phosphorus pentaselenide (No. 14) | r2SCANh | volume 29.4 Å³ per atom; vs expt.: volume = 26.97 Å³/atom (295 K, diffraction)
GdPd (No. 63) | optB86b-vdW | formation energy -0.88 eV per atom; vs expt.: formation enthalpy = -165.2 kJ/mol (powder, direct synthesis calorimetry)
Ba6Al4(B6O13)(B6O14)(BO3)2 (No. 2) | r2SCAN meta-GGA | cohesive energy 6.59 eV per atom
sursassite (Mn2Al3Si3O11(OH)3) | r2SCAN+D3 (remark: D3 may have made this false) | isotropic shear modulus 86.0 GPa | isotropic Young's modulus 216 GPa | isotropic Poisson's ratio 0.258 | elastic constant C11 240 GPa | elastic constant C12 97.5 GPa | elastic constant C13 88.7 GPa
Er3Al5O12 (Ia-3d) | GGA-PBEsol | longitudinal speed of sound 7.16 km/s | transverse speed of sound 4.10 km/s | Debye temperature 618 K; vs expt.: Debye temperature = 630 K
monoclinic TlGaSe2 (C2/c) | r2SCAN meta-GGA | calculated band gap 1.72 eV; vs expt.: band gap = 1.95 eV (monoclinic, indirect)
cubic boron phosphide | revPBE+D3 (remark: without LO-TO splitting) | highest zone-center phonon 838 cm⁻¹; vs expt.: highest zone-centre phonon = 794 cm⁻¹ (zinc blende, 300 K, Raman scattering)
HoAu2 (No. 139) | rVV10 | lattice constant a 3.757 Å | lattice constant c 9.126 Å; vs expt.: a = 3.675 Å (C11 type)
kesterite CZTS | revPBE+D3 | formation energy -0.43 eV per atom; vs expt.: formation enthalpy = -467.6 kJ/mol
Ba2In2Se5 (No. 61), lattice parameters and atomic positions from r2SCAN+rVV10 | r2SCAN0 | calculated least direct gap 3.31 eV
HoMnO3 (P63cm) | GGA-PBE | bulk modulus 156 GPa
HfGeO4 (I41/a) | PBE+D3 | isotropic shear modulus 93.2 GPa | isotropic Young's modulus 245 GPa | isotropic Poisson's ratio 0.314 | elastic constant C11 409 GPa | elastic constant C12 168 GPa | elastic constant C13 132 GPa
C15 CaAl2 (Fd-3m) | HSE06 hybrid DFT | lattice constant a 7.994 Å; vs expt.: a = 8.038 Å (Cu2Mg type)
iridium(III) sulfide (No. 60) | PBE0 | calculated band gap 2.51 eV
cerium vanadate (No. 141) | r2SCANh, Reuss's bound, as under hydrostatic pressure | bulk modulus 117 GPa; vs expt.: bulk modulus = 125 GPa (zircon, powder, 300 K, high-pressure synchrotron XRD)
rock-salt RbI (Fm-3m) | LAK | lattice constant a 7.350 Å; vs expt.: a = 7.34 Å (298 K)
O'3-NaNiO2 (C2/m) | B3LYP | spin moment of Ni 0.84 μB; vs expt.: ordered moment = 1 μB (monoclinic Jahn-Teller distorted layered structure, powder, for Ni, neutron diffraction)
rock-salt lead selenide | vdW-DF3-opt2 | calculated least direct gap 0.30 eV; vs expt.: smallest direct gap = 0.29 eV (rocksalt, 300 K)
CaFe2O4-type strontium indate, r²SCAN-relaxed geometry | DD-RSH-CAM with spin-orbit coupling | calculated band gap 4.56 eV; vs expt.: band gap = 3.6 eV (tunnel structure)
Rb5Li6B11O22 (C2) | PBE0 | volume 12.5 Å³ per atom; vs expt.: volume = 12.34 Å³/atom (153 K, diffraction)
CaMg2Bi2 (No. 164) | r2SCAN meta-GGA | lattice constant a 4.754 Å | lattice constant c 7.697 Å; vs expt.: a = 4.733, c = 7.678 Å (CaAl2Si2 type, trigonal, 300 K, neutron powder diffraction)
delafossite copper gallium oxide (No. 166) | PBE+D3 (remark: without LO-TO splitting) | highest zone-center phonon 696 cm⁻¹; vs expt.: highest zone-centre phonon = 729 cm⁻¹ (rhombohedral delafossite, Raman spectroscopy)
K3Nb2AsSe11 (Cc), on the r2SCAN+rVV10 structure | r2SCAN+rVV10 with independent particles and HSE06's gap, where absorption reaches 1 per μm (remark: by direct transitions alone, 0.06 eV above the indirect gap) | calculated optical gap 2.01 eV
cesium triborate (No. 19), r²SCAN-relaxed geometry | G0W0@r2SCAN | calculated band gap 8.83 eV; vs expt.: optical gap = 7.42 eV (absorption edge)